Computed values

crystal  symmetry  system  measured  theory  remark  volume per atom [Å^3/atom]
RbCu4Te3  P4/mmm  +1.5% equibiaxial strain in (001)  -  PET-MAD-S 1.6 (machine-learned potential)  -  24.1
NaLiTaNbO6  R3  -2.4% equibiaxial strain in (0001)  -  DFT (PBE)  -  11.3
Sb  P63/mmc  -  Sb (R-3m): volume 29.99 Å³/atom (78 K, diffraction)  MS2  -  28.4
ZrVC2  R-3m  -  -  DFT (r2SCAN)  -  10.9
cubic perovskite KMgH3  -  -  volume 13.04 Å³/atom (diffraction)  PBE+D3  -  13.0
BaSrTi2O6  P4/mmm  under an applied pressure of 12 GPa  -  PET-MAD-S 1.6 (machine-learned potential)  -  11.6
Ga3As2Sb  Imm2  -2% equibiaxial strain in (100)  -  DFT (PBEsol)  -  24.1
hexagonal perovskite CsMgCl3  -  -3.6% equibiaxial strain in (0001)  -  DFT (PBE)  -  28.1
MgCo6Si4Ge2  P3m1  -  -  SevenNet-l3i5 (machine-learned potential)  -  12.4
WRuO4  Cmmm  -  -  DFT (PBE)  -  11.1
Tl5Te3  I4/mcm  -  volume 31.44 Å³/atom (diffraction)  DFT (PBEsol)  -  30.6
Li2CoCl4  Cmmm  -  -  PET-OMat-S (machine-learned potential)  -  19.4
WSi3O8  C2  -  -  DFT (LDA)  doubtful: it relaxed to a cell whose proportions differ from the given one's by over 8%  13.3
MnAl  Pm-3m  -  -  DFT (PBE)  -  12.8
Co3PtSi8  Pmmm  -  -  DFT (LDA)  -  13.1
Hg2Mn3O8  C2/m  -  -  CHGNet 0.3.0 (machine-learned potential)  -  12.5
ordered GaP0.5Sb0.5  P3m1  +2% equibiaxial strain in (0001)  -  SevenNet-0 (machine-learned potential)  -  25.6
Y3Sc2AlN6  P3m1  29% unlike-species pairs, P3m1 ordering  -  PET-MAD-S 1.6 (machine-learned potential)  -  12.5
AgPt  P-6m2  -  -  DFT (PBEsol)  -  15.6
monoclinic Li2TiO3  -  -  volume 8.86 Å³/atom (diffraction)  DFT (PBE)  -  9.0
Fe3CoMnNi  P4mm  -  -  MEAM (force field)  -  11.7
clausthalite (PbSe)  -  -  volume 28.45 Å³/atom (120 K, diffraction)  PW91  -  29.8
PtPd5Si3  Amm2  under uniaxial strain of +1.5% in the [001] direction  -  DFT (PBE)  -  14.6
ordered In0.5Ga0.5N  P3m1  +1.5% equibiaxial strain in (11-20)  -  DFT (r2SCAN)  -  13.8